Calculated properties

Calculations on CaZn4Se5 (space group P213) with r²SCAN+rVV10 yield a density of 5.05 g/cm³ and a cohesive energy of 3.29 eV/atom.

With r²SCAN+rVV10, we obtain for ZnAlSbTe (space group P222_1) a volume of 28.7 Å³/atom.

Calculations on the (001) surface of ZrIr (space group Pnma) with DFT-r2SCAN yield a surface energy of 1.85 J/m2.

With a fit to the RPA's screening (on r²SCAN's bands), we obtain for BeGe3N3F5 (space group P-31m) an inverse range of the screening of 1.29 Å⁻¹.

With DFT-PBEsol, we obtain for SrGe7N10 (space group Pc) a calculated band gap of 2.23 eV.

Calculations on BeAl2SiO6 (space group P2_1/c) with DFT-r2SCAN yield a bulk modulus of 216 GPa.

Calculations on YAlBr6 (space group P-1) with an estimate of Ce³⁺'s light (r²SCAN+U ΔSCF and a learned potential's force constants, scaled to measurement) yield an estimated energy of Ce³⁺'s 5d-4f emission of 3.33 eV.

Calculations on Th2AlC (space group Pmma) (no spin) with DFT-r2SCAN yield a density of 8.73 g/cm³, a cohesive energy of 6.06 eV/atom and a states at Fermi level of 0.656 per eV per atom.

With DFT-PBEsol, we obtain for Mn3ZnB4 (space group Pmmm) a shear modulus of 150 GPa and a Young's modulus of 365 GPa.

Calculations on BeTiN2 (space group P3m1) with DFT-r2SCAN yield a volume of 8.8 Å³/atom.

Calculations on KSc3O4 (space group R-3m) with DFT-PBEsol yield a magnetic moment of 0.00 μB/atom.

Calculations on 2H-MoTe2 (space group P63/mmc) with the study of doping limits (r²SCAN+rVV10, against HSE06's band edges) yield a p-type doping limit above the valence-band top of -1.20 eV and a n-type doping limit below the conduction-band bottom of -0.86 eV.

Calculations on Ba2Sr4Hf3O10S2 (space group Cmce) with DD-r²SCANH with spin-orbit coupling yield an excess of the least direct gap over the band gap by DD-r2SCANH of 0.00 eV.

With DFT-r2SCAN, we obtain for CsRe2O6 (space group Cmmm) a formation energy of -1.72 eV/atom.

Calculations on Zn2SnSiP4 (space group I-4) with DFT-r2SCAN yield a formation energy of -0.33 eV/atom.

With r²SCAN+rVV10, we obtain for Bi6NbO8Cl7(001) (space group P2_1/m) a semilocal ionisation energy of 7.57 eV and a semilocal electron affinity of 5.64 eV.